Simulation summary

PBEsol run on HfCo2Sn [P42/mmc] (remark: doubtful) finished: magnetic moment = 0.30 μB/atom [experiment: HfCo2Sn (Fm-3m): saturation moment per atom 0.5025 μB (polycrystal, SQUID magnetometry)]
PBEsol run on Ge2Hg2STe3 [P4/mmm, no. 123] finished: density of states within about 0.2 eV of the Fermi level = 0.315 states/eV per atom
HSE06+D3(BJ) run on XeC2O4F2 [P-1, no. 2], at the lattice parameters of XeN2O4F2 finished: calculated smallest direct gap = 5.531 eV
SOGGA11 run on Li3NbO4 (lithium orthoniobate) [P2/c, no. 13] (remark: doubtful) finished: hole mass (harmonic mean over directions) = 1.958 m_e
SCAN+rVV10 run on GeC2N4 [Pn-3m, no. 224], at the lattice parameters of SiC2N4 finished: calculated band gap = 4.81 eV
SevenNet-l3i5 (machine-learned potential) run on Ga2NiCo2PtFe2 [P-4m2, no. 115] finished: shear modulus (Hill average) = 44.93 GPa, Young's modulus (Hill average) = 123.9 GPa, elastic constant C11 = 208.7 GPa, elastic constant C12 = 126.5 GPa, elastic constant C13 = 169.4 GPa, elastic constant C33 = 225.4 GPa
r2SCAN run on Ir2NiSi2 [P-3m1, no. 164] finished: lowest optical phonon at the zone centre (negative if imaginary) = 115.3 cm⁻¹
r2SCAN run on Ga3Ni4In [R-3m, no. 166], under uniaxial strain of +4.5% in the [11-20] direction, other dimensions fixed finished: mean distance to the nearest neighbour = 2.468 Å, shortest distance from Ga to its first shell of neighbours = 2.385 Å, longest distance from Ga to its first shell of neighbours = 2.627 Å
r2SCAN run on BiNbO4 [P-1], -0.5% biaxial strain in the (010) plane finished: longest distance from O to its first shell of neighbours = 2.362 Å, strain normal to the (010) plane = 0.365 %
r2SCAN run on modified spinel zinc silicate, -3.6% biaxial (100) strain at constant perpendicular cell length (remark: doubtful) finished: hole mass (harmonic mean over directions) = 1.208 m_e
AM05 run on PbGeSi4N8 [I-4, no. 82], [100]–[001] shear strain: +1.5% finished: calculated smallest direct gap = 2.288 eV
r2SCAN+D3(BJ) run on C10Br8 [P21/c] finished: mean distance from the Br site to its first shell of neighbours = 1.885 Å
HSE06 run on CuCaSrO2F2 [Cmcm, no. 63] finished: volume = 13.5 Å³/atom
PET-MAD-S 1.6 (machine-learned potential) run on ZnAg3Y4 [P4/mmm, no. 123] (remark: without LO-TO splitting) finished: highest zone-center phonon = 157 cm-1
B3LYP run on As4S3Te3 [Cm] finished: calculated smallest direct gap = 1.354 eV
PBEsol run on FeLu2LiO6 [R-3, no. 148], 120° spin spiral finished: largest spin moment on one atom = 2.283 μB, energy relative to the parallel start = -17.19 meV per Fe atom